DD-RSH-CAM gives RbAlGeBr6 [P312] a calculated minimum vertical band gap of 5.497 eV.

SOGGA11-X gives Cd$_{5}$HgTe$_{6}$ [P3m1] a calculated minimum vertical band gap of 2.651 eV.

rVV10 predicts that ILaPt [P$\bar{3}$m1] ((0001) plane strained biaxially by +2.25%, remaining dimensions unchanged) has a calculated minimum vertical band gap of 1.208 eV.

LDA (VWN) gives GaInSSe [R3m] a calculated minimum vertical band gap of 0.529 eV.

HSE06 hybrid DFT gives F$_{6}$HgSn [R$\bar{3}$] a calculated minimum vertical band gap of 4.488 eV.

GW (G0W0 from PBEsol) gives Al$_{5}$AsPSb$_{3}$ [Imm2] (pressurized to 3 GPa) a calculated minimum vertical band gap of 1.494 eV.

r2SCAN meta-GGA predicts that yttrium scandate [Imma] has a calculated minimum vertical band gap of 4.199 eV.

HSE06 hybrid DFT gives α-zinc pyrovanadate ((001) plane strained biaxially by +3%, remaining dimensions unchanged) a calculated minimum vertical band gap of 4.246 eV.

SCAN0 predicts that B$_{2}$CSe [I$\bar{4}$2d] (pressurized to 5 GPa) has a calculated minimum vertical band gap of 2.419 eV.

CAM-B3LYP gives lithium thioindate [I4/mcm] a calculated minimum vertical band gap of 5.698 eV. In the lab, LiInS2 (Pna21) shows a band gap of 3.57 eV (298 K).

LC-ωPBE gives CaF$_{6}$Pd [Fm$\bar{3}$m] a calculated minimum vertical band gap of 10.20 eV.

r2SCAN+rVV10 predicts that montroydite (mercuric oxide) (shear strain of +2.25% between the [100] and [001] directions) (remark: doubtful: the k-points may have missed a band edge, or a crossing of bands) has a calculated minimum vertical band gap of 1.967 eV.

HSE06 hybrid DFT gives beryllium oxide [Pm$\bar{3}$n] (pressurized to 5 GPa) a calculated minimum vertical band gap of 7.119 eV. Experimentally, BeO (wurtzite, P63mc) at ambient pressure has a band gap of 10.6 eV.

r2SCAN+D4 predicts that zinc peroxide [Pa$\bar{3}$] (+0.5% biaxial strain parallel to (110)) has a calculated minimum vertical band gap of 3.016 eV.

SCAN0 predicts that BaO$_{6}$PdS$_{2}$ [C2/c] has a calculated minimum vertical band gap of 4.490 eV.

GLLB-SC predicts that beta-tellurium trioxide (ε = +3% along [0001], all other strain components zero) has a calculated minimum vertical band gap of 2.666 eV.